## SrInN [Cmcm], no spin
DFT (r2SCAN) results
calculated bandgap energy: 0.0 eV

## WCr3Pt4 [#12]
DFT (r2SCAN) results
calculated bandgap energy: 0.0 eV

## BaY2WTe6 [P21/m]
r²SCAN+rVV10 results
calculated bandgap energy: 0.7 eV

## AgMg2InS4 [Cm]
hybrid DFT (HSE06) results
calculated bandgap energy: 1.7 eV

## Ta3Ni2Ga [#2]
DFT (r2SCAN) results
calculated bandgap energy: 0.0 eV

## Ti2TaN2 [#2]
DFT (r2SCAN) results
calculated bandgap energy: 0.0 eV

## Fe2IrPt2 [#139]
DFT (r2SCAN) results
calculated bandgap energy: 0.0 eV

## AgInS2 [#186]
hybrid DFT (HSE06) results
calculated bandgap energy: 1.7 eV
measured: AgInS2 (I-42d): band gap 1.86 eV (300 K, polarized electroreflectance)

## BiInO3 [#2]
hybrid DFT (HSE06) results
calculated bandgap energy: 3.5 eV

## FeCo3Ni3B3 [P63mc]
DFT (r2SCAN) results
calculated bandgap energy: 0.0 eV

## ZnPtS2 [P42/mmc]
hybrid DFT (HSE06) results
calculated bandgap energy: 1.8 eV

## BaIr2O5 [#63]
DFT (r2SCAN) results
calculated bandgap energy: 0.0 eV

## NiPtAl [#62]
DFT (r2SCAN) results
calculated bandgap energy: 0.0 eV

## La2Tc3O9 [#74]
hybrid DFT (HSE06) results
calculated bandgap energy: 2.2 eV

## Rb4Ti2NH2OF15 [#1], start: r²SCAN
GW (G0W0 from r²SCAN) results
calculated bandgap energy: 6.9 eV

## Zn3RuO4 [#139]
hybrid DFT (HSE06) results
calculated bandgap energy: 0.4 eV

## MnF3 [#19]
r²SCAN+U+rVV10 results
calculated bandgap energy: 1.2 eV

## Hf3V2O8 [#13]
hybrid DFT (HSE06) results
calculated bandgap energy: 2.8 eV

## AgIn2AsS2 [I-4m2]
hybrid DFT (HSE06) results
calculated bandgap energy: 0.8 eV

## Zn2In2NbN5 [R-3m]
DFT (r2SCAN) results
calculated bandgap energy: 0.2 eV

## CuZn9O10 [#1]
r²SCAN+U+rVV10 results
calculated bandgap energy: 1.1 eV

## Ba3Mn4Zn4As4Te5 [#119]
r²SCAN+rVV10 results
calculated bandgap energy: 0.0 eV

## Y3Sc(OH)12 [#6]
hybrid DFT (HSE06) results
calculated bandgap energy: 5.7 eV

## TiGeO4 [#14]
hybrid DFT (HSE06) results
calculated bandgap energy: 3.2 eV